LDA predicts that Ag3Sn (#187) has a theoretical density of 10.23 g/cm3, an average nearest-neighbor distance ⟨dNN⟩ of 2.842 Å, a lattice parameter along the a axis of 2.993 Å, a c-axis lattice parameter of 9.252 Å and an average Ag-site bond length (12 nearest neighbors) of 2.925 Å. Experimentally, Ag3Sn (Cu3Ti type (oP8), Pmmn) has a density of 9.93 g/cm³.
LDA predicts that AuAg2CuIn (#160) (pressure: 6 GPa) (remark: doubtful) has a density of electronic states g(E) within roughly 0.2 eV on either side of the Fermi level of 0.257 states/eV per atom.
GGA-PBEsol gives ZrVW (#74) (under biaxial strain of -0.5% in the (001) plane) a calculated VBM–CBM gap of 0.00 eV.
PBE+D3(BJ) gives PbVO3 (P4mm) (spins alternating (001) planes) a lattice parameter along the a axis of 3.793 Å, a c-axis lattice parameter of 4.769 Å, a theoretical density of 7.408 g/cm3 and an average nearest-neighbor distance ⟨dNN⟩ of 1.943 Å. In experiments on PbVO3 (P4mm), a = 3.8, c = 4.67 Å (293 K, diffraction).